formula & space group & observed & theory & result \\
\hline
Li$_{4}$AlSbO$_{6}$ & C2, #5 & - & HSE06 & calculated E$_{gap}$ 6.01 eV \\
praseodymium nitride (PrN) & P6$_{3}$/mmc, #194 & PrN (Fm-3m): formation enthalpy = -321.3 kJ/mol (powder, 298 K, oxide melt solution calorimetry) & PBE & formation enthalpy -1.19 eV per atom \\
BaCoO3 & Pm-3m & BaCoO3 (P-6m2): volume = 13.11 Å³/atom (diffraction) & r2SCAN+U & cell volume per atom 12.3 Å³ per atom \\
Li2GaAlO4 & C2/m & - & r2SCAN & total magnetic moment per atom 0.00 μ_B/atom \\
VO$_{2}$F & C2, #5 & - & r2SCAN+rVV10 & formation enthalpy -2.61 eV per atom \\
WNBr$_{3}$ & Pmc2$_{1}$, #26 & - & r2SCAN+rVV10 & calculated direct band gap 1.37 eV \\
K$_{4}$PdTeSe$_{4}$ & Pmmm, #47 & - & r2SCAN+rVV10 & formation enthalpy -0.98 eV per atom \\
lead titanium oxide (PbTi$_{3}$O$_{7}$) & P2$_{1}$/m, #11 & - & r2SCAN & calculated direct band gap 2.71 eV \\